Calculated properties

Crystal & Symmetry & Theory & Average volume per atom [Å³ per atom] & experiment \\
\hline
KTlI₂ & R3̄m, rhombohedral & r2SCAN & 44.4 & - \\
Rb₂CaNiF₆ & P4/mmm, tetragonal & r2SCAN+U & 15.6 & - \\
Be2CoCrO4 & R-3m & r2SCAN+U & 8.8 & - \\
Cu2OCl2 & I41/amd & PBE & 19.1 & Cu2OCl2 (Fddd): volume 17.32 Å³/atom (293 K, diffraction) \\